Task: estimate the GGA-PBEsol result for InAs in Pa-3.
Answer: volume 25.6 Å^3/atom
As measured, InAs (F-43m) has a volume of 27.79 Å³/atom (diffraction).

Task: estimate the PET-MAD-S 1.6 (machine-learned potential) result for Sn2SiGe in Imm2.
Answer: volume 28.1 Å^3/atom

Task: estimate the HISS result for La3Te2S in P-3m1.
Answer: lowest zone-center optical phonon frequency (negative if imaginary) 77.28 cm⁻¹

Task: estimate the HSE06 result for RbBa2O6At in R-3.
Answer: theoretical direct band gap 3.604 eV and hole effective mass mh* harmonically averaged over directions 1.918 mₑ